DFT results

Q: What does rev-vdW-DF2 give for tetragonal Pb2OS (No. 115) (remark: without LO-TO splitting)?
A: The ω_max(Γ) is 236 1/cm.

Task: estimate the LDA result for tetragonal La2CoCuSb4 (No. 115) (+1.5% (001) biaxial strain).
Answer: density of states within about 0.2 eV of the Fermi energy 0.733 states/eV per atom and spin polarisation of the electronic states near the Fermi level -18.18 %

In the lab, SnO2 (cassiterite, P42/mnm) shows a density of 6.8 g/cm³ (natural mineral, specific gravity).
Task: estimate the PBEsol result for anatase-type SnO2.
Answer: volumetric mass density 6.069 g/cm3, average nearest-neighbor distance 2.063 angstrom, lattice parameter along the a axis 4.012 angstrom, c-axis length 10.25 angstrom and average distance from the Sn site to its 5 nearest neighbors 2.066 angstrom

Q: What does PBE give for tetragonal NbMo2 (No. 139)?
A: The volume is 16.4 Å^3/atom.

Q: What does PBE+D3+SOC give for monoclinic Mg2CdZnS4 (No. 6)?
A: The harmonic average of the effective mass of holes over crystal directions is 0.578 m₀.

Q: What does PBEsol give for monoclinic LiCo2GaO4 (No. 12) (16 GPa)?
A: The lattice parameter along the a axis is 10.65 angstrom, the b is 2.816 angstrom, the c-axis length is 4.791 angstrom, the volumetric mass density is 6.688 g/cm3, the average nearest-neighbor distance is 1.952 angstrom and the minimum first-shell coordination distance d_min of Ga is 2.000 angstrom.

Experimentally, Ge (Fd-3m) has a bulk modulus of 76 GPa (diamond).
Q: What does LDA give for Ge?
A: The bulk elastic modulus is 71 GPa.

Task: estimate the r²SCAN result for monoclinic ZrTa3Si4 (No. 6).
Answer: volume 15.7 Å^3/atom

Experimentally, Cu (Fm-3m) has a shear modulus of 46 GPa (99.90% pure), a Young's modulus of 117 GPa (bulk material), a C11 of 168 GPa (fcc, single crystal), a C12 of 122.1 GPa (fcc) and a C44 of 75.4 GPa (at room temperature, by averaging published measurements, on single crystals).
Task: estimate the MEAM (force field) result for Cu (Fm-3m).
Answer: Hill shear modulus 51.51 GPa, Young's modulus E in the Hill approximation 137.9 GPa, C11 176.4 GPa, C12 125.2 GPa and C44 82.06 GPa

Task: estimate the PBEsol result for orthorhombic HfSnO4 (No. 65) (sheared by +4.5% between the [010] and [001] axes) (remark: without LO-TO splitting).
Answer: ω_max(Γ) 762 1/cm

Task: estimate the GFN1-xTB (tight binding) result for tetragonal Ge3C (No. 115).
Answer: bulk elastic modulus 98 GPa

Task: estimate the PET-OMat-S (machine-learned potential) result for tetragonal Ti2TaNi2Al11 (No. 99).
Answer: Hill shear modulus 66.65 GPa, Young's modulus E in the Hill approximation 167.2 GPa, C11 198.8 GPa, C12 78.28 GPa, C13 71.34 GPa and C33 183.1 GPa

Task: estimate the GW (G0W0 from PBE) result for brucite-type H2CdO2 (uniaxially strained by -0.5% along [0001]).
Answer: calculated lowest direct bandgap 3.766 eV

Task: estimate the PET-OMAD-S (machine-learned potential) result for orthorhombic ScBN2 (No. 33).
Answer: volume 9.0 Å^3/atom

Q: What does PBE give for NiGe (P213)?
A: The density of states within about 0.2 eV of the Fermi energy is 0.439 states/eV per atom.

Task: estimate the PBE result for orthorhombic Co2HfGe2 (No. 57).
Answer: volume 14.1 Å^3/atom